PBE predicts that Ti2MoN3 (Immm) (at 4 GPa) has a volume of 9.6 Å³ per atom. PBE+D3(BJ) gives trigonal As2PI (P3m1) a volume of 22.7 Å³ per atom. PET-OMat-S+D3(BJ) (machine-learned potential) gives Al4Te2SeS (P3m1) a volume of 26.6 Å³ per atom. PET-OMAD-S (machine-learned potential) predicts that L12 Pd3Au (Pm-3m) has a volume of 15.1 Å³ per atom. optB88-vdW predicts that 2H-WSe2 (pressurized to 1.5 GPa) has a volume of 21.0 Å³ per atom. In experiments on WSe2 (P63/mmc) at ambient pressure, the volume is 20.26 Å³/atom (diffraction). PBEsol predicts that In4P3As (Cm) has a volume of 26.1 Å³ per atom. PET-OMat-S (machine-learned potential) gives tetragonal Sc2YN3 (I4/mmm) (biaxial ε∥ = +1.6%, (001) plane) a volume of 13.0 Å³ per atom. GFN1-xTB (tight binding) predicts that monoclinic Bi3SbSeTe5 (Cm) (biaxial ε∥ = +2%, (100) plane) has a volume of 29.8 Å³ per atom. LDA gives MoP (P-6m2) (at 5 GPa) a volume of 13.7 Å³ per atom. As measured, MoP (P-6m2) at ambient pressure has a volume of 14.35 Å³/atom (diffraction). PBE predicts that Fe2CoPd (P-6m2) has a volume of 12.7 Å³ per atom. PBEsol gives breithauptite (NiSb) (P63/mmc) (-2% uniaxial strain parallel to [0001]) a volume of 16.7 Å³ per atom. Experimentally, unstrained NiSb (P63/mmc) has a volume of 17.28 Å³/atom (diffraction). PET-OMAD-S (machine-learned potential) gives VTi2C2N (P-3m1) a volume of 9.3 Å³ per atom. PET-OMAD-S (machine-learned potential) predicts that monoclinic ordered NiSi0.25Ge0.75 (Pm) has a volume of 12.8 Å³ per atom. PET-MAD-S 1.6 (machine-learned potential) predicts that orthorhombic ordered InCl0.5Br0.5 (Amm2) has a volume of 30.9 Å³ per atom. SevenNet-l3i5 (machine-learned potential) gives rhombohedral TiBi2ScO6 (R3) a volume of 13.4 Å³ per atom. PBEsol predicts that MnP-type WP has a volume of 14.3 Å³ per atom. Experimentally, it has a volume of 14.39 Å³/atom (diffraction). PBEsol gives tetragonal ordered W0.875Mo0.125 (P-4m2) a volume of 15.9 Å³ per atom. PET-OMAD-S (machine-learned potential) gives LiZnSb (P4/nmm) a volume of 20.2 Å³ per atom. r2SCAN+D3(BJ) predicts that hexagonal GaBNAs (P-6m2) has a volume of 16.1 Å³ per atom. TPSS predicts that orthorhombic HfSiO4 (Imm2) has a volume of 23.9 Å³ per atom. Experimentally, HfSiO4 (I41/amd) has a volume of 10.73 Å³/atom (diffraction). PBE+D3(BJ) predicts that trigonal InScSe3 (P3m1) has a volume of 27.3 Å³ per atom. rev-vdW-DF2 predicts that In2ClI (Amm2) has a volume of 33.7 Å³ per atom. PET-OMat-S (machine-learned potential) gives hexagonal MoTiN2 (P-6) a volume of 10.5 Å³ per atom. PET-OMAD-S (machine-learned potential) gives tetragonal ordered Ti0.5Zr0.5C (P4/mmm) a volume of 11.4 Å³ per atom.